First-principles data

| Formula | Symmetry | Case | experiment | Functional | Remark | Result |
|---|---|---|---|---|---|---|
| monoclinic O7 P2 V1 | P2<sub>1</sub> | biaxial ε<sub>∥</sub> = +2.4%, (100) plane | - | DFT-PBE | - | longest P–neighbour distance in the first coordination sphere 1.626 Å; lattice strain perpendicular to the (100) planes -0.980 % |
| rhombohedral O12 Sc4 Ti3 | R-3 | - | - | DFT-PBE | - | volumetric mass density 4.135 g/cm3; nearest-neighbor distance averaged over all atoms 2.001 Å; cell parameter a 5.217 Å; cell parameter along the c axis 26.34 Å; average distance from the Sc site to its first coordination shell 2.325 Å |
| hexagonal As1 Br1 Cd2 | P-6m2 | - | - | DFT (r2SCAN) | - | density of states within about 0.2 eV of the Fermi energy 0.184 states/eV per atom; Fermi velocity averaged over the Fermi surface 4.050 10⁵ m/s |
| monoclinic O4 Si1 Sn1 | C2 | - | - | DFT-PBEsol | doubtful | hole effective mass (harmonic mean over directions) 2.188 m_0 |
| WSe3 | P4/ncc | -3% biaxial strain in the (001) plane, other dimensions held | - | GFN1-xTB (tight binding) | doubtful: it relaxed to a cell whose proportions differ from the given one's by over 8% | computed VBM–CBM gap 0.49 eV |
| Sb1 Sc1 Se2 Te1 | - | two-dimensional (2D) nanosheet, in-plane strain: +0.5%, biaxial | - | RPBE | - | computed VBM–CBM gap 1.14 eV |
| cubic nickel disilicide | Fm-3m | +1% uniaxial strain parallel to [111] | - | DFT-PBEsol | - | density of states within about 0.2 eV of the Fermi energy 0.299 states/eV per atom; Fermi velocity averaged over the Fermi surface 6.554 10⁵ m/s; strain-induced change in total energy 0.797 meV atom⁻¹; σ<sub>uniaxial</sub> (tensile > 0) 2.072 GPa |
| tetragonal Ga1 Ni5 Zn4 | P4/m | -2.4% uniaxial strain parallel to [001] | - | DFT-PBE | - | density of states within about 0.2 eV of the Fermi energy 0.465 states/eV per atom; strain-induced change in total energy 2.002 meV atom⁻¹; σ<sub>uniaxial</sub> (tensile > 0) -2.491 GPa |
| tetragonal Si9 Sn1 | I-4 | - | - | SevenNet-0 (machine-learned potential) | - | heat of formation 0.03 eV per atom |
| rhombohedral Pt1 Ru1 | R-3m | - | - | AM05 | - | density of states within about 0.2 eV of the Fermi energy 1.365 states/eV per atom; Fermi velocity averaged over the Fermi surface 4.471 10⁵ m/s |
| In4PAs3 | Pc | - | - | MACE-MPA-0 (machine-learned potential) | - | minimum optical phonon frequency ω<sub>min</sub> at the Γ point (imaginary modes negative) 47.48 1/cm |
| rhombohedral Al1 B1 N2 | R3 | - | - | PBE+D3(BJ) | - | hole effective mass (harmonic mean over directions) 1.365 m_0 |
| trigonal Ga1 In1 N2 | P3m1 | 3 GPa | - | PET-OMAD-S (machine-learned potential) | - | cell volume per atom 13.2 A^3/atom |
| trigonal Mo3 N4 Zr1 | P-3m1 | 12 GPa | - | rev-vdW-DF2 | - | density of states within about 0.2 eV of the Fermi energy 0.373 states/eV per atom |
| WC-type vanadium monocarbide | - | - | VC (Fm-3m): volume 9.14 Å³/atom (diffraction) | PBE+rVV10L | - | cell volume per atom 9.3 A^3/atom |
| LiNbO2 | P-6m2 | - | LiNbO2 (P63/mmc): volume 9.66 Å³/atom (diffraction) | SevenNet-l3i5 (machine-learned potential) | - | cell volume per atom 10.3 A^3/atom |
| monoclinic Hg1 S2 Se2 Zn3 | Cm | +0.75% uniaxial strain parallel to [100] | - | DFT (r2SCAN) | - | strain-induced change in total energy 0.272 meV atom⁻¹; σ<sub>uniaxial</sub> (tensile > 0) 0.591 GPa |
| orthorhombic Hf1 O9 Pb3 Sn2 | Cmmm | - | - | BLYP | - | computed minimum direct band gap 1.638 eV |
| cubic silver(I) iodide | Fm-3m | +1.6% (001) biaxial strain, out-of-plane dimension fixed | unstrained AgI (wurtzite, P63mc): band gap 2.8 eV (300 K) | GFN1-xTB (tight binding) | - | computed minimum direct band gap 3.192 eV |
| rhombohedral K1 Li1 O6 Ta2 | R32 | - | - | DFT-PBEsol | without LO-TO splitting | top zone-centre optical mode 928 1/cm |
| monoclinic Au1 Bi2 Ni1 Sn6 | P2 | - | - | DFT (LDA) | doubtful | density of states within about 0.2 eV of the Fermi energy 0.405 states/eV per atom |
| ZnSiO3 | Ibam | - | ZnSiO3 (phase not stated): formation enthalpy -1260 kJ/mol (298 K) | DFT-PBEsol | - | heat of formation -2.30 eV per atom |
| tetragonal tantalum mononitride | I4<sub>1</sub>md | - | TaN (P6/mmm): volume 11.31 Å³/atom (diffraction) | PET-MAD-S 1.6+D3(BJ) (machine-learned potential) | - | cell volume per atom 10.6 A^3/atom |
| Ge5SiN8 | I-4 | - | - | DFT-PBE | doubtful | hole effective mass (harmonic mean over directions) 1.481 m_0 |
| tetragonal Ba1 Hf1 Zn2 | P4/mmm | +2% strain along the [110] axis, no transverse cell relaxation | - | DFT (LDA) | - | density of states within about 0.2 eV of the Fermi energy 0.671 states/eV per atom; Fermi velocity averaged over the Fermi surface 3.920 10⁵ m/s |
| tetragonal Ba2 Hf1 O4 | I4/mmm | -3% uniaxial strain parallel to [001] | - | PET-OMat-S (machine-learned potential) | - | minimum optical phonon frequency ω<sub>min</sub> at the Γ point (imaginary modes negative) 85.43 1/cm |
| orthorhombic cesium lead trichloride | Pnma | - | - | PBE+D3 | - | heat of formation -1.72 eV per atom |
| trigonal Ge3 Si4 Sn5 | P3m1 | - | - | PET-OMat-S (machine-learned potential) | without LO-TO splitting | top zone-centre optical mode 419 1/cm |
| PtNi3Ge4 | Pm | - | - | PET-OMat-S (machine-learned potential) | - | bulk modulus K 132 GPa |
| WVO4 | Pmma | spins ferromagnetic | - | DFT-PBE | - | density of states within about 0.4 eV of the Fermi energy 0.516 states/eV per atom; spin polarization around the Fermi energy 30.09 % |
| hexagonal Co7 Ge4 | P-6m2 | biaxial ε<sub>∥</sub> = +1.5%, (0001) plane | - | SevenNet-0 (machine-learned potential) | - | strain-induced change in total energy 4.752 meV atom⁻¹; half-trace of the in-plane stress tensor (compression negative) 4.057 GPa |
| hexagonal Cu2 Ni1 Se3 | P-6m2 | 3 GPa | - | DFT-PBEsol | doubtful: the smearing may have much effect on the result | highest spin moment of any atom 0.000 Bohr magnetons |